First-principles data

## monoclinic Co₃NiSi₈ (space group C2/m), +1% uniaxial deformation along [010], cell otherwise fixed
PET-OMAD-S (machine-learned potential) results
strain energy: 1.185 meV per atom
uniaxial stress σ (positive in tension): 3.008 GPa

## tetragonal Ga₂AlNSb₂ (space group I-4m2), biaxially strained by +2% in the (110) plane
DFT (PBE) results
volume: 23 Å³ per atom

## orthorhombic TiCoSi (space group Pnma), uniaxial strain ∥ [010]: -3%
PET-MAD-S 1.6 (machine-learned potential) results
strain energy: 5.594 meV per atom
uniaxial stress σ (positive in tension): -4.637 GPa

## w-AlN, +3.6% equibiaxial strain in (0001), other strain components zero
HSE06@PBE results
calculated band gap Eg: 4.7 eV
experimental value: unstrained AlN (2H, P63mc): band gap 6.2 eV (300 K)

## trigonal SrCd₂Si₂ (space group P-3m1)
PW91 results
DOS within ~0.2 eV of EF: 0.700 states/eV per atom

## LaScNb2O8 (space group I-4), +3% uniaxial strain along [001]
DFT (PBE) results
remark: doubtful
electron effective mass: 2.08 mₑ

## tetragonal Mn₂PtPd (space group P4/mmm)
DFT (PBE) results
remark: not the ground state
DOS within ~0.2 eV of EF: 0.530 states/eV per atom
average vF: 5.888 10⁵ m/s
spin polarisation in the vicinity of the Fermi level: -38.18 %
maximum spin magnetic moment on a single atom: 3.942 μ_B
experimental value: ordered moment 4.093 μB (L1_0 (CuAu-I type), Pt/Pd disordered, for Mn, 296 K, neutron powder diffraction)

## Ge2BiSbTe5 (space group P1), P1 order with 33% unlike pairs
LAK results
remark: doubtful: it includes the strain energy of another functional's geometry
E_form: 0.0 eV/atom

## orthorhombic InB₇N₈ (space group Amm2)
rev-vdW-DF2 results
volume: 10 Å³ per atom

## Y2Sc2InN5 (space group R3m)
DFT (PBEsol) results
volume: 13 Å³ per atom

## γ-LiBO₂, uniaxial strain ∥ [001]: -0.5%
GLLB-SC results
calculated band gap Eg: 12.1 eV
experimental value: unstrained LiBO2 (P21/c): optical gap 7.56 eV (vacuum-UV transmission cutoff)

## CuInOS (space group Pmm2), on the lattice of NaInOS
DFT (PBE) results
DOS within ~0.2 eV of EF: 0.272 states/eV per atom
average vF: 2.511 10⁵ m/s